First-principles data

DFT (PBE) gives a P atom occupying a Se lattice site (P_Se) in Bi2O2Se (I4/mmm) (substituted fraction x = 1/5) a max. atomic spin moment ms of 0.231 μB.
DFT (PBE) predicts that Mg2Pr (Fd-3m) has a max. atomic spin moment ms of 2.380 μB. Measurements on Mg2Pr (Fd-3m) find an ordered moment of 2 μB (for Pr, neutron powder diffraction).
r2SCAN meta-GGA gives a neutral Si vacancy (site 3 of 3) in Ge3Si3N8 (Pm) (28-atom cell) (remark: doubtful) a max. atomic spin moment ms of 0.676 μB.
r2SCAN meta-GGA gives the (11-20) surface of NiFe (P-6m2) (8.6 Å film) a max. atomic spin moment ms of 3.129 μB.
DFT (PBEsol) gives Gd4TiO4Se4 (C2/m) (remark: doubtful) a max. atomic spin moment ms of 6.753 μB.
DFT (PBE) predicts that an Al atom occupying a Pb lattice site (Al_Pb) in PbSi2N4 (I-42d) (substituted fraction x = 1/4) has a max. atomic spin moment ms of 0.061 μB.
DFT (PBEsol) gives a neutral Al monovacancy (V_Al) (site 1 of 3) in GaAl3O6 (R3) (periodic cell with 40 atoms) a max. atomic spin moment ms of 0.345 μB.
LAK predicts that a neutral Sn monovacancy (V_Sn) in SnGeO4 (Cmmm) (periodic cell with 24 atoms) has a max. atomic spin moment ms of 0.711 μB.